C2VW (Pmm2), +1% (001) biaxial strain by optB88-vdW -> volume 10.1 Å³ per atom
LiNbO2S (Cc), +2.25% (001) biaxial strain by PBEsol -> longest distance from Nb to its first shell of neighbours 2.190 Å, strain normal to the (001) plane -2.161 %
PbSe, sheet, +1.2% biaxial strain in its plane by PBEsol (remark: without LO-TO splitting) -> highest zone-center phonon frequency 175 cm⁻¹
Al2C3Hf5 (R-3m), uniaxial strain ∥ [11-20]: -2.4% by PET-OMAD-S (machine-learned potential) -> volume 15.3 Å³ per atom
LiNbO3-type MnO3Ti, at 8 GPa by HSEsol -> calculated smallest direct gap 2.939 eV, largest spin moment on one atom 4.485 μB [measured: MnO3Ti (R3c) at ambient pressure: ordered moment = 3.9 μB (for Mn, at 2 K, by neutron diffraction)]
Cd3ZnS3Se (R3m) by Stillinger-Weber (force field) -> lowest optical phonon at the zone centre (negative if imaginary) 119.8 cm⁻¹
K2TaCl6 (Fm-3m) by PBEsol -> calculated band gap 0.00 eV
SiO2 (Fd-3m) by B3LYP -> calculated band gap 7.29 eV [measured: SiO2 (quartz, P3121): band gap = 9.3 eV (single crystal, 298 K, indirect)]
Heusler MnNi2Sn by PBE -> density of states within about 0.2 eV of the Fermi level 0.619 states/eV per atom, mean Fermi velocity 4.619 10⁵ m/s, spin polarisation near the Fermi level -26.03 %, largest spin moment on one atom 3.658 μB
Ge2SbScTe5 (Cm) by HSE06 -> calculated band gap 0.52 eV
HfNbO4 (P-4m2), -2% (001) biaxial strain by rev-vdW-DF2 (remark: doubtful: the average over energy may be far from the value at the Fermi level itself, and can even change the other way) -> density of states within about 0.2 eV of the Fermi level 0.672 states/eV per atom
SnCSi (Cm) by PBEsol -> density of states within about 0.2 eV of the Fermi level 0.178 states/eV per atom